| Formula | Symmetry | System | experiment | Theory | Remark | Result |
|---|---|---|---|---|---|---|
| farringtonite magnesium phosphate | P21/c, #14 | - | volume 12.24 Å³/atom (296 K, diffraction) | r2SCANh | - | volume 12 Å³ per atom |
| Cs2In2(Te4O10)(TeO3)2 | P-1 | - | - | vdW-DF-cx | - | lattice constant a 5.813 Å; lattice constant b 7.759 Å; lattice constant c 11.193 Å; cell angle α 79.13 degrees; cell angle β 89.47 degrees; cell angle γ 69.46 degrees |
| InAlP2 | I-42d, #122 | based on the r2SCAN crystal structure | Al0.5In0.5P (alloy, F-43m): smallest direct gap 2.61 eV (film, 6e+17 carriers per cm³, p-type cladding layer in laser structure, photoreflectance) | G0W0 from PBE | - | theoretical least direct gap 2.41 eV |
| Pb4FeSb6S14 | P21/c, #14 | - | - | PBE0 | - | elastic constant C33 40.7 GPa; elastic constant C44 17.8 GPa; elastic constant C66 9.7 GPa |
| copper thiophosphate | Pmn21, #31 | - | a = 7.289, b = 6.334, c = 6.083 Å (single crystal, 296 K, single-crystal XRD, on the paper's own axes) | OFR2 | - | lattice constant a 7.195 Å; lattice constant b 6.266 Å; lattice constant c 6.017 Å |
| Cs3Bi2I6Cl3 | P-3m1, #164 | - | - | r²SCAN | - | volume 44 Å³ per atom |
| tausonite (strontium titanate) | - | - | electronic permittivity 6.1 (refractive index squared) | r2SCAN0 | - | electronic permittivity 4.76 |
| Ba2YbTaO6 | Fm-3m | - | - | PBEsol+U | of the electrons alone, at long wavelengths, on the crystal relaxed again in that, with a U of 5.4 eV on Yb | refractive index 2.19; birefringence 0.000 |
| monoclinic cupric oxide | - | - | - | r²SCAN | the highest of several in any direction; with HSE06's ε∞ | LO phonon at Γ 645 cm⁻¹ |
| rhombohedral B4C | R-3m | - | longitudinal speed of sound 13780 m/s (rhombohedral, 300 K, near B4C), transverse speed of sound 8.75 km/s (ceramic, hot pressed, 97% purity, 99% dense, average of seven samples, ultrasonic pulse-echo), Debye temperature 1300 K (rhombohedral) | LDA | - | longitudinal speed of sound 13.7 km/s; transverse speed of sound 8.32 km/s; Debye temperature 1413 K |
| Eu3Fe5O12 garnet | - | - | a = 12.498 Å (garnet) | r2SCAN+D3 | - | lattice constant a 12.447 Å |
| antifluorite potassium telluride | - | - | volume 45.15 Å³/atom (diffraction) | RPBE | - | volume 50 Å³ per atom |
| cubic strontium chloride | - | using the r2SCAN-rVV10 relaxed structure | band gap 7.5 eV (Cl K and L2) | G0W0 from r2SCAN | - | theoretical band gap 8.1 eV |
| Cs2NaBiCl6 | Fm-3m | - | - | r2SCAN0 | - | formation energy -1.9 eV per atom |
| cobalt disulfide | Pa-3, #205 | - | - | HSE06+D3 | near a switch in D3; in the listed cell's axes, as a mean over any domains of the calculated Pbca structure | elastic constant C11 249 GPa; elastic constant C12 42.1 GPa; elastic constant C13 42.1 GPa; elastic constant C33 249 GPa; elastic constant C44 82.9 GPa; elastic constant C66 82.9 GPa |
| Cs2Sb | Pnma, #62 | using the r2SCAN-rVV10 relaxed structure | - | r2SCANh | - | theoretical band gap 1.0 eV |